{"formula": "wurtzite InP", "sg": "P63mc", "case": "+1.5% uniaxial strain along [1-100], other dimensions held", "xc": "SCAN+rVV10", "calculated minimum vertical band gap [eV]": 0.989, "measured": "InP (P63mc): band gap 1.42 eV (nanostructure, 300 K, photoluminescence)"}
{"formula": "BeZnSi2As4", "sg": "I-4, tetragonal", "xc": "optB88-vdW", "volume per atom [A^3/atom]": 20.8}
{"formula": "TaNb2C2", "sg": "Immm", "xc": "HSE", "calculated band gap Eg [eV]": 0.00}
{"formula": "Ti2PtPdSi2", "sg": "Pmn2_1, orthorhombic", "xc": "MACE-MPA-0 (machine-learned potential)", "remark": "without LO-TO splitting", "maximum zone-center phonon frequency (no LO-TO splitting) [1/cm]": 374}
{"formula": "δ-Al3Ni2", "xc": "HSE", "volume per atom [A^3/atom]": 13.5}
{"formula": "lanthanum tantalate (LaTaO4)", "sg": "I4_1/a, tetragonal", "case": "+1.2% biaxial strain parallel to (001)", "xc": "GGA-PBEsol", "volume per atom [A^3/atom]": 14.0, "measured": "unstrained LaTaO4 (Cmc21): volume 13.61 Å³/atom (diffraction)"}
{"formula": "TlAsSe2", "sg": "R3m, rhombohedral", "xc": "r²SCAN", "lowest ω_opt(Γ) (< 0 if imaginary) [1/cm]": 34.44}
{"formula": "Cs3Au3P2", "sg": "R-3m, rhombohedral", "case": "ε_[11-20] = +1.5%, uniaxial", "xc": "HSE", "calculated minimum vertical band gap [eV]": 1.802, "E(ε) − E(0) [meV/atom]": 0.274, "uniaxial stress (tension positive) [GPa]": 0.173}
{"formula": "In3AlSbPAs2", "sg": "Cm, monoclinic", "xc": "HSE", "conduction-band effective mass [m_0]": 0.06}
{"formula": "Pb3HgSe2Te2", "sg": "R3m", "xc": "GGA-PBEsol", "lowest ω_opt(Γ) (< 0 if imaginary) [1/cm]": 33.06}
{"formula": "K2PbHfTe4", "sg": "P2/m, monoclinic", "xc": "r²SCAN", "average nearest-neighbor distance at the 6-coordinate Hf site [Å]": 2.947}
{"formula": "Rb3AuI2", "sg": "Immm, orthorhombic", "xc": "HLE17", "calculated band gap Eg [eV]": 3.98}